DFT results

With MACE-MPA-0 (machine-learned potential), we obtain for Ta4WMo3 (space group C2/m, no. 12) a bulk modulus B_0 of 277 GPa.
With MACE-MPA-0 (machine-learned potential), we obtain for MnPt4Pd3 (space group I4/mmm, no. 139) a bulk modulus B_0 of 202 GPa.
Calculations on RhCo7 (space group P-6m2) with PBEsol yield a bulk modulus B_0 of 243 GPa.
Calculations on LaLu2O4 (space group Cmcm, no. 63) with SevenNet-0 (machine-learned potential) yield a bulk modulus B_0 of 128 GPa.
Calculations on NbSeBr2 (space group C2, no. 5) with MACE-MPA-0+D3(BJ) (machine-learned potential) (remark: doubtful: it relaxed to a cell whose proportions differ from the given one's by over 8%) yield a bulk modulus B_0 of 34 GPa.
Calculations on HfTiO4 (space group Cmmm) (on the lattice of HfGeO4) with SevenNet-0 (machine-learned potential) yield a bulk modulus B_0 of 254 GPa. Experiment gives HfTiO4 (columbite-type (alpha-PbO2), disordered cations, Pbcn) a bulk modulus of 147 GPa (ceramic, 300 K, high-pressure x-ray diffraction).
With HISS, we obtain for K3Rb3H4Br2 (space group C2, no. 5) a bulk modulus B_0 of 13 GPa.
Calculations on ZnSc2SnO6 (space group R3) with SevenNet-l3i5 (machine-learned potential) yield a bulk modulus B_0 of 145 GPa.
Calculations on Ba2CdOsO6 (space group Fm-3m, no. 225) with PBEsol yield a bulk modulus B_0 of 134 GPa.
Calculations on CdZn3Se4 (space group I-42m, no. 121) with MACE-MPA-0 (machine-learned potential) yield a bulk modulus B_0 of 51 GPa.
Calculations on ZrCo5 (space group F-43m, no. 216) with LDA yield a bulk modulus B_0 of 226 GPa.
Calculations on BaPdAgGa (space group R3m, no. 160) with r²SCAN yield a bulk modulus B_0 of 53 GPa.
Calculations on Sr2Pd4ZnGe3 (space group P-4m2) (on the lattice of Sr2Pd4ZnSi3) with PBEsol yield a bulk modulus B_0 of 119 GPa.
Calculations on Nb2Mn (space group I4/mmm, no. 139) with PET-OMat-S (machine-learned potential) yield a bulk modulus B_0 of 183 GPa.
With PBEsol, we obtain for Rb2CaZn2S4 (space group C2/m, no. 12) a bulk modulus B_0 of 33 GPa.
With r²SCAN, we obtain for AsCu3 (space group Pm-3m, no. 221) a bulk modulus B_0 of 137 GPa.
With PET-OMAD-S (machine-learned potential), we obtain for Ba4As2S (space group Fd-3m, no. 227) a bulk modulus B_0 of 28 GPa.
Calculations on Cd3Be2Se5 (space group Imm2, no. 44) with PET-OMAD-S (machine-learned potential) yield a bulk modulus B_0 of 59 GPa.
Calculations on YGaO3 (space group Pm-3m, no. 221) with MACE-MPA-0 (machine-learned potential) yield a bulk modulus B_0 of 189 GPa.
With HSE06, we obtain for ScPt6Zn (space group P4/mmm, no. 123) a bulk modulus B_0 of 226 GPa.
With r²SCAN, we obtain for Y4AlS3 (space group I4/mmm, no. 139) a bulk modulus B_0 of 79 GPa.
With EAM (force field), we obtain for NiPd3 (space group Cmmm) a bulk modulus B_0 of 184 GPa.
With PET-OMAD-S (machine-learned potential), we obtain for Na2Se (space group Pn-3m, no. 224) a bulk modulus B_0 of 12 GPa.
Calculations on Mg2Cd2ZnO5 (space group Cm) with MACE-MPA-0 (machine-learned potential) yield a bulk modulus B_0 of 99 GPa.